Calculated properties

K<sub>2</sub>SbNbO<sub>6</sub> (space group Pmm2, orthorhombic), -3% equibiaxial strain in (100), other strain components zero; r²SCAN (remark: doubtful: the result may have an error that comes from the set-up or the analysis); effective mass of electrons 0.34 m_0
WSSe (space group P3m1, trigonal); PBE+D3(BJ); lattice parameter along the a axis 3.213 Å; c-axis length 24.90 Å; crystallographic density D<sub>x</sub> 8.798 g/cm3; avg. NN distance r<sub>NN</sub> 2.461 Å; minimum distance from S to its nearest neighbors 2.412 Å; longest S bond length in the first coordination shell 2.421 Å
RuIrSi4 (space group P4/mmm); PET-OMat-S (machine-learned potential); C44 53.49 GPa
zincblende cadmium(II) sulfide (space group F-43m, cubic); GGA-PBEsol; hole effective mass (harmonic mean over directions) 0.270 m_0; vs measured: CdS (wurtzite, P63mc): hole mass = 0.8 m_e
SnIn<sub>3</sub>Cu<sub>2</sub>Au<sub>2</sub> (space group Pmm2, orthorhombic), under biaxial strain of +1% in the (010) plane; r²SCAN (remark: doubtful); DOS within ~0.2 eV of E<sub>F</sub> 0.298 states/eV per atom; strain energy E<sub>s</sub> 0.376 meV per atom
hexagonal lithium potassium sulphate; PBEsol+D3; formation enthalpy -2.0 eV atom⁻¹
zinc silicon diphosphide (space group Pmm2, orthorhombic); revPBE; total-energy difference E − E(ordered I-42d) 51.88 meV per atom
lithium gallium sulfide (space group Pmmm, orthorhombic), in the LiAlS<sub>2</sub> lattice; GGA-PBEsol; minimum optical phonon frequency ω<sub>min</sub> at the Γ point (imaginary modes negative) -151.7 1/cm
ordered YSc<sub>0.75</sub>In<sub>0.25</sub>N<sub>2</sub> (space group P2/m, monoclinic), under uniaxial strain of -2% in the [001] direction; GGA-PBEsol; longest N bond length in the first coordination shell 2.425 Å; mean lateral strain ε<sub>lat</sub> 0.431 %
ordered GaSe<sub>0.75</sub>S<sub>0.25</sub> (space group P3m1, trigonal), -4.5% equibiaxial strain in (0001), other strain components zero; r2SCAN+rVV10; hole effective mass (harmonic mean over directions) 0.380 m_0
ordered Mg<sub>0.25</sub>Zn<sub>0.75</sub>O (space group Amm2, orthorhombic), uniaxially strained by -3.6% along [010], zero transverse strain; LDA; theoretical direct gap E<sub>g</sub>,dir 1.202 eV; vs measured: Mg0.25Zn0.75O (alloy, P63mc): band gap = 3.83 eV (film, optical absorption)
3R-WSe2 (space group R3m), at 1 GPa; PBE+D3(BJ); theoretical bandgap 0.8 eV; vs measured: WSe2 (layer-type, P63/mmc) at ambient pressure: band gap = 1.2 eV
double perovskite Mn<sub>2</sub>LaBaO<sub>6</sub>, spins antiparallel between neighbouring (001) planes; GGA-PBE; net magnetization 0.0 Bohr magnetons per atom; vs measured: Mn2LaBaO6 (A-site ordered perovskite, tetragonal, P4/mmm): saturation moment per atom = 0.6 μB (in 5 T field, magnetization)
Mo<sub>2</sub>WNbS<sub>8</sub> (space group Cm, monoclinic), P = 3 GPa; LDA; theoretical bandgap 0.0 eV
TaY<sub>2</sub>AsO<sub>8</sub> (space group Cm, monoclinic), under biaxial strain of -2% in the (100) plane; PET-OMAD-S (machine-learned potential); strain energy E<sub>s</sub> 9.135 meV per atom; mean in-plane stress (negative in compression) -6.147 GPa
ordered Sn<sub>0.25</sub>Ge<sub>0.75</sub> (space group P3m1, trigonal), +1.6% equibiaxial strain in (0001), other strain components zero; GFN1-xTB (tight binding); strain energy E<sub>s</sub> 5.848 meV per atom; mean in-plane stress (negative in compression) 2.175 GPa
ordered Zr<sub>0.5</sub>Ti<sub>0.5</sub>Nb<sub>2</sub>N<sub>3</sub> (space group C2, monoclinic), P = 6 GPa; r²SCAN; lattice parameter along the a axis 5.455 Å; b lattice parameter 9.151 Å; c-axis length 5.347 Å; crystallographic density D<sub>x</sub> 7.780 g/cm3; avg. NN distance r<sub>NN</sub> 2.144 Å; minimum distance from Ti to its nearest neighbors 2.111 Å
ErSi2 (space group P6/mmm), -1% biaxial strain in the (0001) plane; r²SCAN; largest local magnetic moment (spin contribution) 2.721 μ_B
wurtzite MgS (space group P63mc); rSCAN; effective mass of electrons 0.27 m_0
CrMnB8 (space group C2/m); GGA-PBEsol; lattice parameter along the a axis 7.138 Å; b lattice parameter 2.876 Å; c-axis length 7.128 Å; crystallographic density D<sub>x</sub> 4.440 g/cm3; avg. NN distance r<sub>NN</sub> 1.784 Å; β (conventional cell) 98.54 deg
InCoCuAg (space group F-43m, cubic), P = 10 GPa; SCAN; DOS within ~0.2 eV of E<sub>F</sub> 0.363 states/eV per atom; average Fermi velocity 8.733 10⁵ m/s; spin polarization near the Fermi level -26.96 %; largest local magnetic moment (spin contribution) 1.714 μ_B
BiBa<sub>2</sub>SbO<sub>6</sub> (space group P4/mmm, tetragonal), [001]–[110] shear strain: +2.4%; PET-OMAD-S (machine-learned potential); strain energy E<sub>s</sub> 1.311 meV per atom; shear stress τ 1.118 GPa
PtVSe4 (space group C2/m), (100) biaxial strain, ε = +2.4%; PBE+D3(BJ); net magnetization 0.2 Bohr magnetons per atom
alpha-CsCl (space group Pm-3m); GW (G₀W₀@PBE); theoretical direct gap E<sub>g</sub>,dir 7.486 eV; vs measured: band gap = 8.4 eV (approximate, exciton absorption not clearly separated, optical absorption)
germanium(II) iodide, freestanding sheet, in the SnI<sub>2</sub> lattice; PET-MAD-S 1.6 (machine-learned potential) (remark: without LO-TO splitting); top zone-centre optical mode 159 1/cm
SmCrGe3 (space group P63/mmc); GGA-PBEsol; cell volume per atom 18 Å³/atom
body-centered cubic niobium metal; GGA-PBE; D(E<sub>F</sub>) 1.555 states/eV per atom; average Fermi velocity 5.787 10⁵ m/s
MoHfSi (space group Pnma, orthorhombic), +4.5% equibiaxial strain in (001), other strain components zero; LDA (remark: doubtful: the average over energy may be far from the value at the Fermi level itself, and can even change the other way); DOS within ~0.4 eV of E<sub>F</sub> 0.476 states/eV per atom
ZrZn2Al (space group P4/mmm); MACE-MPA-0 (machine-learned potential); VRH shear modulus G 77.92 GPa; aggregate Young's modulus Y (VRH) 192.3 GPa; C11 205.7 GPa; C12 82.57 GPa; C13 77.85 GPa; C33 195.8 GPa
ordered Mg<sub>2</sub>Hf<sub>0.5</sub>Zr<sub>0.5</sub>O<sub>4</sub> (space group C2/m, monoclinic); GGA-PBEsol; effective mass of electrons 1.14 m_0
strontium titanium oxide (space group R3m, rhombohedral); SevenNet-l3i5 (machine-learned potential); cell volume per atom 12 Å³/atom; vs measured: SrTiO3 (Pm-3m): volume = 11.91 Å³/atom (diffraction)
AgInV2O6 (space group P4/mmm), at 8 GPa; GGA-PBEsol; DOS within ~0.2 eV of E<sub>F</sub> 0.391 states/eV per atom; spin polarization near the Fermi level -4.75 %